Calculated properties

[LC-ωPBE] sulfur trioxide (P4̄2₁c, No. 114), pressure: 1 GPa: calculated band gap = 13.52 eV
[DFT-r2SCAN] CsNaPdSe₂ (cesium sodium palladium selenide) (Imm2, No. 44): electron effective mass = 0.66 m_e
[rev-vdW-DF2] AsOF (P21), +0.5% biaxial strain in the (010) plane: volume = 16.6 Å³/atom
[r²SCAN+D3(BJ)] C₁₆H₆S₆ (C2/c, No. 15), pressure: 1.5 GPa: volume = 11.6 Å³/atom [experiment: C16H6S6 (C2/c) at ambient pressure: volume = 12.73 Å³/atom (160 K, diffraction)]